Computed values

Task: estimate the LDA result for Y4ScAs5 (space group I4/m).
Answer: DOS within ~0.4 eV of E_F 0.131 states/eV per atom

Q: What does vdW-DF-C09 give for a neutral Zn-on-Cu antisite (14-fold site) in TaCu3Zn2 (space group P4/mmm) (supercell of 24 atoms)?
A: The DOS within ~0.4 eV of E_F is 0.391 states/eV per atom.

Q: What does PBEsol give for Y3ZnN (space group Pnma)?
A: The cell length a is 6.689 angstrom, the unit cell dimension b is 9.352 angstrom and the length of lattice vector c is 6.593 angstrom.

Task: estimate the HSEsol result for Pd5Sn (space group C2/m).
Answer: theoretical E_gap 0.00 eV

Task: estimate the LDA result for a neutral Pd vacancy in RhPdCuIn (space group F-43m) (32-atom cell, from the pure elements).
Answer: defect formation energy 1.36 eV

Task: estimate the BEEF-vdW result for an Ir-on-Zn substitution in spinel ZnGa2O4 (space group Fd-3m) (on 1 of 4 sublattice sites) (remark: doubtful: it includes the strain energy of another functional's geometry).
Answer: substitution energy 5.82 eV

Q: What does PBEsol give for the (0 0 1) facet of Mg6Pt5Ag (space group P2/m) (6.8-Å-thick slab)?
A: The theoretical E_gap is 0.00 eV.

Task: estimate the PET-OMAD-S (machine-learned potential) result for Zr2Pt2GaSb (space group I-42d) (remark: without LO-TO splitting).
Answer: highest optical phonon frequency at Γ 232 1/cm

Task: estimate the mTASK result for B2 CoSi.
Answer: DOS within ~0.4 eV of E_F 0.501 states/eV per atom, spin polarization near E_F -71.57 % and maximum spin magnetic moment on a single atom 0.897 Bohr magnetons

Q: What does r²SCAN+D3(BJ) give for Au2In6Sn (space group P-3m1) (remark: doubtful)?
A: The DOS within ~0.4 eV of E_F is 0.301 states/eV per atom.

Task: estimate the TASK result for InGa2Sb3 (space group Cmc2_1).
Answer: electron effective mass 0.03 mₑ

Q: What does LDA give for RhNbO4 (space group P2/c) (remark: doubtful: it includes the strain energy of another functional's geometry)?
A: The enthalpy of formation is -2.11 eV/atom.

Task: estimate the LDA result for a Cl-on-F substitution (site 2 of 6) in BaRh2F12 (space group P-1) (on 1 of 24 sublattice sites).
Answer: theoretical widest DOS gap near the Fermi level E_F 1.773 eV and theoretical electronic gap between occupied and empty levels 0.000 eV

Task: estimate the LDA result for the (100) surface of HfNiSi2 (space group P4/nmm) (14.6 Å film).
Answer: work function Φ 4.63 eV

Task: estimate the r2SCAN result for the (100) surface of Ca2AsH (space group P4/nmm) (4.4 Å film).
Answer: surface energy per unit area 0.54 J/m2

Task: estimate the r2SCAN result for TaW4 (space group I4/m).
Answer: DOS within ~0.2 eV of E_F 0.347 states/eV per atom

Task: estimate the PET-OMat-S (machine-learned potential) result for AgGaSTe (space group I2_12_12_1).
Answer: cell volume per atom 26.6 A^3/atom

When MgMoO4 (C2/m) is measured, the volume is 13.23 Å³/atom (293 K, diffraction).
Task: estimate the MACE-MPA-0+D3(BJ) (machine-learned potential) result for MgMoO4 (space group P4/nbm).
Answer: cell volume per atom 10.8 A^3/atom

Task: estimate the r²SCAN+SOC result for the (11-20) facet of KZnSb (space group P-6m2) (11.2-Å-thick slab).
Answer: theoretical E_gap 0.98 eV

Q: What does HSE06 give for a neutral Cu vacancy in CuAsO4 (space group C2/c) (36-atom cell)?
A: The average displacement of first-nearest-neighbor atoms away from the defect site is -0.166 angstrom and the greatest distance moved by any host atom is 0.544 angstrom.

Task: estimate the LDA result for a Zn-on-Ga substitution (site 2 of 3) in La2NiGa8 (space group Cmmm) (on 1 of 24 sublattice sites).
Answer: DOS within ~0.4 eV of E_F 0.388 states/eV per atom

Task: estimate the PET-MAD-S 1.6 (machine-learned potential) result for Sc2NiIn2Sn4 (space group Cmmm).
Answer: cell volume per atom 22.1 A^3/atom

Q: What does PBEsol give for a Ta-on-W substitution in WO3 (space group P2_12_12_1) (on 1 of 8 sublattice sites) (remark: doubtful)?
A: The substitution energy is -0.39 eV.

Task: estimate the HSE06 result for the (0 0 1) facet of MgRh4Se8 (space group F-43m) (15.6-Å-thick slab).
Answer: theoretical E_gap 0.00 eV